hexagonal close-packed Ir, +1.2% isotropic strain within the (11-20) plane by optB88-vdW => atomic volume 15.0 Å3/atom [expt.: unstrained Ir (Fm-3m): volume = 14.15 Å³/atom (diffraction)]
ordered GaP0.4As0.6 (I-4m2) by r2SCAN+D3(BJ) => atomic volume 21.4 Å3/atom
PbFrF3 (Pm-3m) by r²SCAN => atomic volume 22.9 Å3/atom
Al3PtWTi (Amm2) by HSEsol => atomic volume 14.7 Å3/atom
TiClI3 (P63mc), under an applied pressure of 6 GPa by HSE06+D3 => atomic volume 30.7 Å3/atom
Sc2Y (R-3m) by HSE => atomic volume 27.9 Å3/atom
alpha-Li2O, -0.5% uniaxial strain parallel to [001] by r²SCAN => atomic volume 7.9 Å3/atom [expt.: unstrained Li2O (Fm-3m): volume = 8.23 Å³/atom (diffraction)]
Ga3PtY3Si2 (P-62m) by HSEsol => atomic volume 18.7 Å3/atom
Zn2Pt4YCa (P-6m2) by HSE => atomic volume 19.1 Å3/atom
ZrHfN2O (I4mm) by LDA => atomic volume 16.9 Å3/atom
Ta2AlC MAX phase (P63/mmc) by PET-OMat-S (machine-learned potential) => atomic volume 14.5 Å3/atom
W2V2CN (I-4m2) by GGA-PBEsol => atomic volume 11.2 Å3/atom
SnHfO4 (C2/c), +1.5% isotropic strain within the (100) plane by GGA-PBEsol => atomic volume 11.5 Å3/atom
SnZnSbP (Cc) by B3LYP => atomic volume 28.2 Å3/atom
CdZnRb2OSe2 (Cm) by mBEEF => atomic volume 26.6 Å3/atom
Al4N3P (P3m1), under an applied pressure of 12 GPa by LDA => atomic volume 11.4 Å3/atom